Simulation summary

At the r2SCAN level, orthorhombic Bi₂WO₆ in Pca2₁, no. 29 shows an optical dielectric constant of 5.69, a frequency of the lowest Γ-point optical mode of 36 1/cm, a maximum phonon frequency ω_max at Γ (with NAC) of 985 1/cm and a mean infrared-active phonon frequency of 80 1/cm.
According to r2SCAN, Na2ZnTe2 in Ibam has an optical dielectric constant of 5.52.
At the r2SCAN level, tetragonal Na₃PS₄ shows an optical dielectric constant of 3.94.
According to r2SCAN, Rb₂HgF₄ in I4/mmm, no. 139 has an optical dielectric constant of 2.39.
At the r2SCAN level, 2H-CdI2 in P-3m1 shows an optical dielectric constant of 4.73. Experimentally, CdI2 (phase not stated) has an electronic permittivity of 4.3 (along c, infrared reflectivity).
According to PBEsol, Na₃Cu₃P₂ in R3̄m, no. 166 has an optical dielectric constant of 14.63, a frequency of the lowest Γ-point optical mode of 96 1/cm, a maximum phonon frequency ω_max at Γ (with NAC) of 411 1/cm and a mean infrared-active phonon frequency of 117 1/cm.
At the r2SCAN level, Ca₃In₂P₄ in Pnnm, no. 58 shows an optical dielectric constant of 8.90, a frequency of the lowest Γ-point optical mode of 44 1/cm, a maximum phonon frequency ω_max at Γ (with NAC) of 347 1/cm and a mean infrared-active phonon frequency of 117 1/cm.
According to r2SCAN, NaLiZnBr₄ in Pna2₁, no. 33 has an optical dielectric constant of 2.83.
According to r2SCAN, TlZn2SbTe4 in P-3m1 has an optical dielectric constant of 13.60.
According to r2SCAN, CsCl-type TlCl has an optical dielectric constant of 5.11. In experiments on it, the electronic permittivity is 5.1 (table mostly at 300 K).
At the r2SCAN level, Bi₂S₃ in R3̄m, no. 166 shows an optical dielectric constant of 11.49. In the lab, Bi2S3 (orthorhombic, Pnma) shows an electronic permittivity of 10.9.
According to r2SCAN, LuTiO₃I in C2/m, no. 12 has an optical dielectric constant of 4.43.
At the r2SCAN level, KSbP2Se6 in P21 shows an optical dielectric constant of 6.75.
At the r2SCAN level, K₂AgVSe₄ in Fddd, no. 70 shows an optical dielectric constant of 5.49.
According to r2SCAN, LiCa₂SiN₃ in C2/c, no. 15 has an optical dielectric constant of 4.77, a frequency of the lowest Γ-point optical mode of 63 1/cm, a maximum phonon frequency ω_max at Γ (with NAC) of 980 1/cm and a mean infrared-active phonon frequency of 160 1/cm.
According to r2SCAN, chalcopyrite CuAlSe₂ has an optical dielectric constant of 6.96, a frequency of the lowest Γ-point optical mode of 65 1/cm and a maximum phonon frequency ω_max at Γ (with NAC) of 388 1/cm. Measurements on CuAlSe2 (I-42d) find an electronic permittivity of 6.3 (chalcopyrite, from refractive index squared).
At the r2SCAN level, InGaSe₃ in P6₁, no. 169 shows an optical dielectric constant of 6.68, a frequency of the lowest Γ-point optical mode of 29 1/cm and a maximum phonon frequency ω_max at Γ (with NAC) of 279 1/cm.
According to r2SCAN, La₂O₂(CN₂) in P3̄m1, no. 164 has an optical dielectric constant of 3.96, a frequency of the lowest Γ-point optical mode of 89 1/cm and a maximum phonon frequency ω_max at Γ (with NAC) of 2190 1/cm.
At the r2SCAN level, Sr5Ag2O8 in I4/mmm shows an optical dielectric constant of 4.54, a frequency of the lowest Γ-point optical mode of 79 1/cm and a maximum phonon frequency ω_max at Γ (with NAC) of 601 1/cm.
According to r2SCAN, RaIF in P4/nmm has an optical dielectric constant of 3.46.
At the r2SCAN level, xenotime-type LuAsO₄ shows an optical dielectric constant of 3.42, a frequency of the lowest Γ-point optical mode of 98 1/cm and a maximum phonon frequency ω_max at Γ (with NAC) of 937 1/cm.
According to r2SCAN, defect chalcopyrite HgAl2Se4 in I-4 has an optical dielectric constant of 6.37, a frequency of the lowest Γ-point optical mode of 50 1/cm, a maximum phonon frequency ω_max at Γ (with NAC) of 392 1/cm and an inverse effective dielectric constant (1/ε_∞ − 1/ε_0) of 0.0658.
According to r2SCAN, Be2TiO4 in I-42d has an optical dielectric constant of 4.18, a frequency of the lowest Γ-point optical mode of -185 1/cm and a maximum phonon frequency ω_max at Γ (with NAC) of 982 1/cm.
According to r2SCAN, KZrSnF7 in Cmcm has an optical dielectric constant of 2.43.
According to r2SCAN, NdAlO3 in R-3c has an optical dielectric constant of 4.24, a frequency of the lowest Γ-point optical mode of 54 1/cm, a maximum phonon frequency ω_max at Γ (with NAC) of 774 1/cm and a mean infrared-active phonon frequency of 190 1/cm.
At the r2SCAN level, Be₇SiN₆ in Pmn2₁, no. 31 shows an optical dielectric constant of 4.38, a minimum optical vibrational frequency of 158 1/cm, a maximum phonon frequency ω_max at Γ (with NAC) of 1127 1/cm and a width of the negative-permittivity region between 770 and 1250 cm⁻¹ of 134 1/cm.
According to r2SCAN, RuAsP in P2/m has an optical dielectric constant of 18.46.
At the r2SCAN level, LuAgS₂ in I4₁md, no. 109 shows an optical dielectric constant of 6.98, a minimum optical vibrational frequency of 15 1/cm, a maximum phonon frequency ω_max at Γ (with NAC) of 317 1/cm and a vibrational frequency of silver moving in phase with its own copies of 56 1/cm.
At the r2SCAN level, TlAuCl₄ in C2/c, no. 15 shows an optical dielectric constant of 4.15.
According to r2SCAN, tetragonal SrTiO₃ has an optical dielectric constant of 5.65, a minimum optical vibrational frequency of -88 1/cm, a maximum phonon frequency ω_max at Γ (with NAC) of 835 1/cm, a maximum principal refractive index n_max of 2.38 and a largest principal value of Z*(Ti) of 7.13 e. Measurements on SrTiO3 (cubic perovskite, Pm-3m) find an electronic permittivity of 5.1 (single crystal, ellipsometry).
According to r2SCAN, K₂PbF₆ in P3̄m1, no. 164 has an optical dielectric constant of 2.22, a frequency of the lowest Γ-point optical mode of -56 1/cm and a maximum phonon frequency ω_max at Γ (with NAC) of 527 1/cm.
At the r2SCAN level, Pb(HCO₂)₂ in P2₁/c, no. 14 shows an optical dielectric constant of 3.11, a frequency of the lowest Γ-point optical mode of -29 1/cm and a maximum phonon frequency ω_max at Γ (with NAC) of 2995 1/cm.